Computed values

gamma-lithium phosphate, -3% biaxial strain in (001), no Poisson relaxation by PBEsol -> calculated minimum direct band gap 6.185 eV; vs expt.: unstrained Li3PO4 (Pnma): optical gap = 8.37 eV (single crystal, 78 K, optical absorption edge at K = 100 cm-1)
Hf3SiO8 in Immm, -2.25% biaxial strain in (100), no Poisson relaxation by LAK -> calculated minimum direct band gap 3.522 eV
YSi2TaO8 in I-4m2, +1.5% shear deformation between [001] and [110] by HSE06@PBE -> calculated minimum direct band gap 5.708 eV
tantalum pentoxide in Cmmm, +0.8% isotropic strain within the (001) plane by PBEsol -> calculated minimum direct band gap 2.774 eV; vs expt.: unstrained Ta2O5 (Amm2): band gap = 4.0 eV (powder, diffuse reflectance)
antimony selenobromide in Pnma, lattice fixed to that of SbSBr by HSE06@PBE -> calculated minimum direct band gap 1.989 eV
Ge2ZrO6 in Immm by HSE06@PBE -> calculated minimum direct band gap 2.347 eV
ordered Sn0.5Ge0.5S0.25Se0.75 in Pm, under 1 GPa pressure by PBEsol0 -> calculated minimum direct band gap 1.930 eV
ordered CdS0.5Se0.5 in P3m1 by GW (G₀W₀@PBEsol) -> calculated minimum direct band gap 1.448 eV
gallium germanium telluride, nanosheet by HSE06+D3(BJ) -> calculated minimum direct band gap 1.447 eV
As2STe2 in Cm by rev-vdW-DF2 (remark: doubtful: the gap is so narrow that the bands may be crossed or inverted) -> calculated minimum direct band gap 0.316 eV
ordered Ge0.375Si0.625 in P3m1 by HSEsol -> calculated minimum direct band gap 1.171 eV
ordered BaZr0.5Ti0.5O3 in P4mm, -3% isotropic strain within the (001) plane by PBEsol -> calculated minimum direct band gap 2.550 eV
MgZnSn2O6 in R3, +3.6% biaxial strain in the (0001) plane by PBEsol -> calculated minimum direct band gap 1.655 eV
ScB5N6 in P-62m by revTPSS -> calculated minimum direct band gap 2.418 eV
LaAgOSe in P3m1 by HSE06 -> calculated minimum direct band gap 0.917 eV
Zr5S9Se in P3m1, on the lattice of Sn5S9Se by PBE -> calculated minimum direct band gap 0.968 eV
B1 barium oxide by PBE -> calculated minimum direct band gap 2.104 eV; vs expt.: smallest direct gap = 3.98 eV (NaCl type, single crystal, 2 K, direct gap at X point)
AlBN2 in Pmmn, under 2 GPa pressure by r2SCAN -> calculated minimum direct band gap 4.128 eV
Y3CF5 in P-62m, under 2 GPa pressure by RPBE -> calculated minimum direct band gap 1.304 eV
InGaSe2, sheet, +4.8% biaxial strain in its plane by HSE06@PBE -> calculated minimum direct band gap 1.601 eV
Ga2S2Se in Imm2 by HSE06@PBE -> calculated minimum direct band gap 1.516 eV
ordered ZnGa0.5Al1.5O4 in Cm, lattice fixed to that of Zn2InAl3O8 by PBEsol -> calculated minimum direct band gap 1.919 eV
K2CuPCl6 in Fm-3m by PBEsol (remark: doubtful: the gap is so narrow that the bands may be crossed or inverted) -> calculated minimum direct band gap 1.495 eV
ordered Hg0.5Zn0.5S in R3m by HSE06@PBE -> calculated minimum direct band gap 1.410 eV
LiAgNb2O6 in R3, +1.2% isotropic strain within the (0001) plane by PBE -> calculated minimum direct band gap 2.544 eV
lanthanum arsenate in I41/amd by HSE06+D3(BJ)-ATM -> calculated minimum direct band gap 6.084 eV
M'-lutetium tantalate, +3% isotropic strain within the (001) plane by PBEsol -> calculated minimum direct band gap 4.279 eV
Rb3Ge3Br2ClI6 in Cm, -1.5% isotropic strain within the (001) plane by HSE06@PBE -> calculated minimum direct band gap 0.998 eV
CdSnO2 in P21/m by PBE0@PBE -> calculated minimum direct band gap 2.345 eV
zinc orthostannate in Pbam, +0.5% isotropic strain within the (001) plane by r2SCAN -> calculated minimum direct band gap 1.956 eV
WMoSTe3 in Imm2, -2% biaxial strain in the (010) plane by LDA -> calculated minimum direct band gap 0.608 eV
ordered AlP0.5As0.5 in P-4m2, lattice fixed to that of Ga2PAs by GW (G₀W₀@PBE) -> calculated minimum direct band gap 2.076 eV